Simulation summary

| Crystal | Symmetry | Case | measured | Theory | Remark | Result |
|---|---|---|---|---|---|---|
| Cs2InF5 | P4/mmm | (001) plane strained biaxially by +0.75% | - | GAM | - | volume 25 Å³ per atom |
| WRuCoAl | Pmmm | - | - | GGA-PBEsol | without LO-TO splitting | highest zone-center phonon frequency 373 cm⁻¹ |
| Ti2ZnGa | P4/mmm | +3.6% biaxial strain in the (001) plane | - | r2SCAN meta-GGA | - | volume 16 Å³ per atom |
| BC8 silicon | - | uniaxial strain ε = +3% along [110] | unstrained Si (Ia-3): volume 18.26 Å³/atom (diffraction) | DFT-LDA | - | volume 18 Å³ per atom |
| Ba3Mn2FeO9 | P3m1 | (0001) plane strained biaxially by +0.75% | - | r2SCAN meta-GGA | - | calculated band gap 0.0 eV |
| ScGaMgO4 | R3m | - | - | MACE-MPA-0 (machine-learned potential) | - | formation energy -2.8 eV per atom |
| Pb4ZnS5 | I4 | - | - | LAK | doubtful: the cell isn't fully relaxed | formation energy -0.8 eV per atom |
| AgCuHgSiSe4 | I-4 | - | - | SCAN0 | - | onset of strong absorption (10 per μm) 2.277 eV; reflectance at 589 nm 26.59 %; refractive index at 589 nm 3.103; extinction coefficient at 589 nm 0.272; refractive index at 193 nm 2.221; extinction coefficient at 193 nm 1.532 |